DFT results

PBE predicts that rhombohedral ordered RuGe0.75Si0.25 in R3 has an average volume per atom of 14.3 Å³/atom.
In the lab, unstrained Na2SrV4O12 (P4/nbm) shows a volume of 14.77 Å³/atom (diffraction). PBEsol gives tetragonal Na2SrV4O12 in P4/nbm (-3% uniaxial strain along [110]) an average volume per atom of 14.5 Å³/atom.
When ZnTe (F-43m) is measured, the volume is 28.08 Å³/atom (diffraction). PBE+D3(BJ) predicts that ZnTe in F-43m has an average volume per atom of 27.9 Å³/atom.
When unstrained Co (Fm-3m) is measured, the volume is 11.13 Å³/atom (291 K, diffraction). MACE-MPA-0 (machine-learned potential) predicts that face-centered cubic cobalt metal (-0.75% uniaxial strain along [111]) has an average volume per atom of 10.9 Å³/atom.
PBE gives monoclinic CoAuC2Se2 in Pc (-1.5% biaxial strain in the (001) plane) an average volume per atom of 13.4 Å³/atom.
Experimentally, unstrained Mn3IrN (Pm-3m) has a volume of 11.98 Å³/atom (diffraction). SevenNet-l3i5 (machine-learned potential) gives tetragonal Mn3IrN in P-4m2 (-2.4% uniaxial strain along [100]) (remark: doubtful) an average volume per atom of 11.7 Å³/atom.
PET-OMat-S (machine-learned potential) predicts that MnPbO4 in Cmmm has an average volume per atom of 12.2 Å³/atom.
Experimentally, CaFCl (P4/nmm) has a volume of 17.23 Å³/atom (diffraction). PET-MAD-S 1.6 (machine-learned potential) gives matlockite-type CaFCl an average volume per atom of 17.2 Å³/atom.